Calculated properties

Rh3NiGa2 in Cmmm / PBEsol+DMFT / largest lasting moment of a d shell in the paramagnet 0.579 μB / largest instantaneous moment of a d shell 1.201 μB / mass enhancement of the quasiparticles 1.853
Nb4W in I4/m, (001)-plane biaxial strain: +1.5% / PBEsol+SOC / density of states within about 0.2 eV of the Fermi level 1.127 states/eV per atom
N9Sb in R-3, at 4 GPa / evGW@r2SCAN / calculated band gap 4.5 eV
RbBa2O6At in R-3 / DFT-HSE06 / volume 18 Å³ per atom
RhSi2 in Fm-3m / DFT-r2SCAN / lowest optical phonon at the zone centre (negative if imaginary) 277.8 cm⁻¹
AsBiSe3 in R3m / r2SCAN+rVV10 / hole mass (harmonic mean over directions) 0.733 m_e
NiAs-type niobium(II) sulfide in P6_3/mmc / HISS / volume 15 Å³ per atom [measured: volume = 15.42 Å³/atom (diffraction)]
CdCu2PbS2Te2 in Fmm2, at 2 GPa / DFT-PBEsol / density of states within about 0.2 eV of the Fermi level 0.328 states/eV per atom
Ca2CuP2Pd in P-6m2 / DFT-PBEsol / density of states within about 0.2 eV of the Fermi level 0.230 states/eV per atom / shear modulus (Hill average) 40.80 GPa / Young's modulus (Hill average) 105.5 GPa / elastic constant C11 178.9 GPa / elastic constant C12 102.5 GPa / elastic constant C13 37.79 GPa
Ta3Li2 in I4/mmm, on the lattice of Ta3Cu2 / DFT-PBEsol (remark: without LO-TO splitting) / top optical phonon 473 cm⁻¹
CHfN5Ti5 in P3m1 / DFT-PBEsol / bulk modulus 287 GPa
In2SeY2 in R-3m / DFT-HSE06 / density of states within about 0.2 eV of the Fermi level 0.204 states/eV per atom
O6ScSn2Ta in Amm2 / DFT (LDA) (remark: doubtful: it includes the strain energy of another functional's geometry) / energy of formation -2.7 eV per atom
ordered Cs0.25Rb0.25Li0.5Br0.5Cl0.5 in Amm2 / rSCAN (remark: doubtful) / hole mass (harmonic mean over directions) 2.475 m_e
low-temperature orthorhombic sodium cyanide in Pmmn / vdW-DF-cx / calculated smallest direct gap 5.205 eV
Ir3RuSr8 in Pm-3m, uniaxial [111] strain of -1% / DFT (LDA) / density of states within about 0.4 eV of the Fermi level 0.673 states/eV per atom / energy relative to the unstrained cell 0.167 meV/atom / uniaxial stress, positive in tension -0.200 GPa